Simulation summary

In2AgNa3 (No. 227) by PBEsol -> energy of formation -0.1 eV/atom
Hg2TeO4 (P2/c) by PBEsol (remark: doubtful: it includes the strain energy of another functional's geometry) -> energy of formation -0.4 eV/atom
rutile ruthenia by PBE -> energy of formation -1.0 eV/atom; vs measured: formation enthalpy = -72.8 kcal/mol (298 K)
SnGeSi4O12 (No. 5) by WC (remark: doubtful: it includes the strain energy of another functional's geometry) -> energy of formation -2.2 eV/atom
Ga2AlIn2As5 (No. 1) by PBE (remark: doubtful: it includes the strain energy of another functional's geometry) -> energy of formation -0.3 eV/atom
CsCl-type CdAg by PET-OMAD-S (machine-learned potential) -> energy of formation -0.1 eV/atom; vs measured: formation enthalpy = -18 kJ/mol
Ru3Cu (No. 221) by PBEsol -> energy of formation 0.4 eV/atom
GaInSb2 (No. 156) by PET-OMat-S+D3(BJ) (machine-learned potential) -> energy of formation 0.0 eV/atom
SnSiGe2 (No. 160) by PBEsol -> energy of formation 0.1 eV/atom
Ga2Sc3N5 (No. 12) by PET-OMAD-S+D3(BJ) (machine-learned potential) -> energy of formation -1.4 eV/atom
AgHF2 (R-3m) by SevenNet-l3i5 (machine-learned potential) -> energy of formation -1.3 eV/atom
Mn2Zr Laves phase by r2SCAN (remark: doubtful: it includes the strain energy of another functional's geometry) -> energy of formation 0.0 eV/atom; vs measured: formation enthalpy = -66.6 kJ/mol (high-temperature drop calorimetry)